- HfC [I4/mmm, #139]: DFT (PBEsol) volume 12.2 Å³/atom
- ZrTaC2 [P4/mmm, #123]: MACE-MPA-0 (machine-learned potential) volume 12.1 Å³/atom
- WMoTe3S [P3m1]: rVV10 volume 24.3 Å³/atom
- GaAl5PSb4As [Pm, #6]: DFT (PBE) volume 27.3 Å³/atom
- CsAlSO [Imma, #74]: MACE-MPA-0 (machine-learned potential) volume 24.4 Å³/atom
- Co4SiGe3 [R3, #146]: r2SCAN meta-GGA volume 11.6 Å³/atom
- zinc-blende CdS [F-43m]: PET-OMAD-S (machine-learned potential) volume 24.7 Å³/atom [experiment: volume = 24.81 Å³/atom (diffraction)]
- NbW2V3C3 [R3, #146]: r2SCAN meta-GGA volume 11.9 Å³/atom